Calculated properties

- rhombohedral Al2BiLaO6 in R3, +2% biaxial strain in the (0001) plane: MACE-MPA-0 (machine-learned potential) E(ε) − E(0) 10.75 meV atom⁻¹, mean biaxial stress (tension positive) 7.337 GPa
- CsKPdGe2 in P-6m2: SOGGA lowest optical phonon frequency at Γ (imaginary shown as negative) 18.11 cm^-1
- monoclinic Sn5GeSi4C2 in Cm, -1% biaxial strain in the (001) plane: PET-MAD-S 1.6 (machine-learned potential) lowest optical phonon frequency at Γ (imaginary shown as negative) 62.90 cm^-1
- t-lanthanum vanadate: EV93 calculated band gap 3.2 eV; vs experiment: LaVO4 (monoclinic monazite, P21/c): band gap 3.5 eV (powder)
- orthorhombic ordered Cd0.5Mg0.5Te in Pmm2: r2SCAN+rVV10 cell volume per atom 34 Å³/atom
- monoclinic ordered AlP0.6As0.4 in C2: DD-RSH-CAM calculated band gap 2.3 eV
- orthorhombic Ni2LuLa2 in Cmmm: PBEsol lowest optical phonon frequency at Γ (imaginary shown as negative) 72.66 cm^-1, electron-phonon mass enhancement parameter λ 0.558, electron MFP at room temperature 3.068 nm
- Ca2CdTeO6 in R3: r2SCAN+D3(BJ)-ATM static εr 12
- AgAl2AsSe2 in I-4m2: PBE0 cell volume per atom 24 Å³/atom
- trigonal Mn2BeO8 in P-3m1: rVV10 (remark: doubtful) reciprocal of the direction-averaged inverse hole effective mass 1.971 m_0
- orthorhombic Pb3S2Se in Cmcm: HSE06 calculated band gap 1.6 eV
- tetragonal InLaZn2Si in I4mm: TASK electronic DOS in a window of about ±0.2 eV centered on the Fermi energy 0.274 states/eV per atom
- triclinic GaInZnTeS3 in P1: PBEsol average electron effective mass 0.16 m_0
- trigonal Zn2AgAu2La in P-3m1: PBEsol+D3 cell volume per atom 19 Å³/atom
- Ca2RuIrGaSi in Pmm2: rev-vdW-DF2 electronic DOS in a window of about ±0.2 eV centered on the Fermi energy 0.330 states/eV per atom
- smithsonite (zinc carbonate) in R-3c, at 3 GPa: HSE06 calculated minimum direct band gap 6.871 eV
- rhombohedral InCsO2 in R-3m: AFQMC cohesive energy (E_coh) 3.888 eV/atom
- orthorhombic SnAu2SSe2 in Cmc2_1: r2SCAN cell volume per atom 30 Å³/atom
- AlCu in Cmcm, on the lattice of SnCu: TPSS electronic DOS in a window of about ±0.2 eV centered on the Fermi energy 0.438 states/eV per atom, Fermi-surface average of vF 9.959 10⁵ m/s
- MgCdZn3S5 in R3m: r2SCAN+D4 calculated minimum direct band gap 2.343 eV
- tetragonal PtLuGe3 in I4mm, on the lattice of LaPtGe3: HSE06 electronic DOS in a window of about ±0.2 eV centered on the Fermi energy 0.239 states/eV per atom
- rhombohedral Zn3HgCdS5 in R3m: r2SCAN average electron effective mass 0.16 m_0
- rhombohedral TiVCN in R3m: HSE06 cell volume per atom 9 Å³/atom
- NaMoCl6 in R-3, +2% uniaxial strain along [0001]: LDA calculated band gap 0.0 eV